Computed values

When CaF2 (Fm-3m) is measured, the smallest direct gap is 12.1 eV (far-UV reflectance). We ran AM05 on calcium difluoride in Pnnm, No. 58 and found that its theoretical lowest direct bandgap is 6.987 eV. We ran DFT-HSE06 on TiZr2C in P-6m2, No. 187 and found that its formation energy per atom is -0.50 eV atom⁻¹. When magnesium carbodiimide in I-42d, No. 122 is calculated with DFT-r2SCAN, the static dielectric constant ε0 is 5.6. We ran DFT (LDA) on LaH2Br in R-3m, No. 166 (under 1.5 GPa) (remark: without LO-TO splitting) and found that its highest Γ-point phonon frequency is 1153 cm^-1. When MoTi2 in Cmcm, No. 63 is calculated with MACE-MPA-0 (machine-learned potential) (remark: without LO-TO splitting), the highest Γ-point phonon frequency is 220 cm^-1. We ran PET-MAD-S 1.6 (machine-learned potential) on Ru2Mo2VTi3N4 in C2, No. 5 and found that its polycrystalline transverse sound velocity is 3.499 km/s and its Debye temperature (elastic) is 515.0 K. When tetragonal zircon bismuth vanadium tetraoxide in I41/amd, No. 141 is calculated with OFR2, the theoretical VBM–CBM gap is 2.60 eV. When Al2GaBSb4 in Pm, No. 6 is calculated with DFT-HSE06, the volume per atom is 26.1 Å³/atom.